DFT results

## monoclinic Mn2O8V3 in C2/m
r2SCAN+U results
calculated electronic band gap: 0.96 eV

## tetragonal Co3Fe13 in P4/mmm
DFT (r2SCAN) results
α_V/3 at room temperature (r2SCAN, full QHA): 11.5 ppm/K
fraction of the positive contribution to thermal expansion canceled by modes with negative Grüneisen parameters at room temperature (r2SCAN): 0.00 %

## monoclinic AlCa3N3 in P21/c
the RPA on formation and cohesion (on r2SCAN's orbitals) results
RPA formation energy: -1.11 eV per atom
RPA cohesive energy: 4.28 eV per atom

## LaNb7O12 in P21/c
hybrid DFT (HSE06) results
calculated smallest direct gap: 1.21 eV
calculated band gap with SOC: 1.20 eV

## orthorhombic NP2V5 in Pbam
r2SCAN+DMFT at 600 K with a fixed double counting, paramagnetic results
calculated paramagnetic-phase band gap from dynamical mean-field theory: 0.0 eV
mass enhancement m*/m from DFT+DMFT: 1.22
DMFT Sommerfeld coefficient C_el/T per formula unit: 10.6 mJ/(mol K²)
maximum root-mean-square z component of the instantaneous local moment in DMFT: 1.81 μB
maximum single-axis long-lived local moment of the paramagnetic phase from DMFT: 0.11 μB

## rhombohedral NaScTe2 in R-3m
hybrid DFT (HSE06) results
calculated electronic band gap: 1.46 eV
observed: band gap = 1.2 eV (powder, optical absorption)

## monoclinic CrF3K, u: 3.0, double counting: following, bands: pbesol, kelvin: 600
PBEsol+DMFT at 600 K with U = 3 eV, paramagnetic results
calculated paramagnetic-phase band gap from dynamical mean-field theory: 1.9 eV
maximum single-axis long-lived local moment of the paramagnetic phase from DMFT: 3.91 μB
maximum root-mean-square z component of the instantaneous local moment in DMFT: 3.95 μB

## CaCuO2 in P4/mmm
DFT (r2SCAN) results
shear modulus: 75 GPa
Young modulus: 190 GPa